DFT results

ordered ZnSe<sub>0.5</sub>Te<sub>0.5</sub> (P-4m2), biaxially strained by -3.6% in the (001) plane, cell otherwise fixed / r2SCAN+D4 / E<sub>strain</sub> 29.13 meV per atom / mean biaxial stress (tension positive) -5.585 GPa
ordered Ge<sub>0.5</sub>Si<sub>0.5</sub>C (P-6m2), shear strain of +2.25% between the [11-20] and [0001] directions / PBE+D3(BJ) / bulk modulus 87 GPa
cubic diamond (C), +1% (001) biaxial strain / PET-MAD-S 1.6 (machine-learned potential) / volume per atom 5.7 Å³/atom [experiment: unstrained C (Fd-3m): volume = 5.67 Å³/atom (323 K, diffraction)]
SnCN<sub>2</sub> (R-3m) / r²SCAN / calculated lowest direct band-gap energy E<sub>dir</sub> 1.716 eV
TaMo (P4/nmm) / GGA-PBEsol / bulk modulus 246 GPa
AlB2-type HfB<sub>2</sub> (P6/mmm) / GGA-PBEsol / ρ<sub>ph</sub>(300 K) in the ab plane 4.456 uOhm cm / ρ<sub>c</sub> (phonon-limited, 300 K) 5.551 uOhm cm / electron-phonon coupling constant λ 0.124 / mean free path l<sub>e</sub> of conduction electrons at 300 K 48.64 nm [experiment: resistivity = 10 μΩ cm, resistivity = 8.8 μΩ cm (293 K)]
C15 HfMo<sub>2</sub> / r²SCAN / volume per atom 17.9 Å³/atom [experiment: volume = 17.90 Å³/atom (diffraction)]
LiPt (P-6m2) / GGA-PBEsol / electron-phonon resistivity at 300 K 4.3 uOhm cm
LiAsO<sub>3</sub> (R-3c) / SevenNet-l3i5+D3(BJ) (machine-learned potential) / E<sub>f</sub> -1.38 eV atom⁻¹
half-Heusler ScNiSb (F-43m), -1.2% uniaxial strain along [001] / PET-OMat-S+D3(BJ) (machine-learned potential) / lattice thermal conductivity at 300 K, averaged over x, y and z 15.97 W/mK / phonon thermal conductivity perpendicular to the c-axis at 300 K 15.77 W/mK / phonon thermal conductivity along the c-axis at 300 K 16.38 W/mK / average κ<sub>L</sub> at 300 K (isotopically pure) 16.54 W/mK [experiment: unstrained ScNiSb (F-43m): thermal conductivity = 8.1 W/(m K) (295 K, measured total)]
Ag<sub>3</sub>Rh (P-6m2) / r²SCAN / DOS within ~0.2 eV of E<sub>F</sub> 0.620 states/eV per atom / average band velocity magnitude at E<sub>F</sub> 5.390 10⁵ m/s
ZnTe (F-43m), [111] axis strained by +3%, remaining dimensions unchanged / GGA-PBE / calculated band-gap energy 1.12 eV [experiment: unstrained ZnTe (F-43m): band gap = 2.26 eV]